First-principles data

Formula & Space group & Case & Method & Remark & Result & measured \\
\hline
C15 ZrZn2 & Fd-3m & - & PET-MAD-S 1.6 (machine-learned potential) & - & volume 16.4 Å³/atom & volume = 16.86 Å³/atom (diffraction) \\
tetragonal Ga$_{2}$Ge & I4/mcm & - & SCAN & doubtful: it includes the strain energy of another functional's geometry & energy of formation 0.21 eV/atom & - \\
AlAs & - & -2% uniaxial strain along [111] & TASK & - & calculated smallest direct gap 3.622 eV & unstrained AlAs (F-43m): smallest direct gap = 3.0 eV (300 K) \\
CaRu2P2 & I4/mmm & - & DFT-PBEsol & - & calculated band gap 0.00 eV & - \\
rhombohedral VHf$_{2}$B$_{6}$ & R$\bar{3}$m & - & DFT-PBE & - & density of states within about 0.4 eV of the Fermi level 0.253 states/eV per atom & - \\
hexagonal Lu & P6$_{3}$/mmc & - & DFT-PBEsol & - & density of states within about 0.2 eV of the Fermi level 1.586 states/eV per atom; mean Fermi velocity 3.337 10⁵ m/s; Drude plasma energy (mean over directions) 4.417 eV; Drude plasma energy (in the basal plane) 3.733 eV; Drude plasma energy (along c) 5.537 eV; resistivity times mean free path, ρλ (mean over directions) 9.336 10⁻¹⁶ Ω m² & - \\
defect chalcopyrite Ga$_{2}$ZnTe$_{4}$ & I$\bar{4}$ & - & DFT-PBEsol & - & density 5.734 g/cm³; mean distance to the nearest neighbour 2.635 Å; lattice constant a 5.930 Å; lattice constant c 11.78 Å; mean distance from the Zn site to its 4 nearest neighbours 2.641 Å & density = 5.67 g/cm³ (defect chalcopyrite, structure uncertain), a = 5.937 Å (thiogallate) \\
ZnTe & - & - & DFT-PBEsol & - & Poisson's ratio (Hill average) 0.299; longitudinal speed of sound in a polycrystal 3.830 km/s; transverse speed of sound in a polycrystal 2.050 km/s; elastic Debye temperature 224.8 K & Poisson's ratio = 0.3, longitudinal speed of sound = 3.8 km/s (298 K), Debye temperature = 223 K \\